[r2SCAN] VMnFeAl (110) [F-43m], thickness t = 6.0 Å (remark: doubtful): work function = 4.69 eV
[PBEsol] Pb2AlNbO6 [Fm-3m], Sn substituting for Pb, 1 in 8: substitution energy = 0.30 eV
[PBEsol] α-NiMoO4: maximum local spin moment = 1.516 μB [lab value: ordered moment = 1.45 μB (for Ni, 1.5 K, neutron powder diffraction)]
[HSE06] Mg2V2O7 (110) [C2/m], thickness t = 15.1 Å: electron affinity = 4.13 eV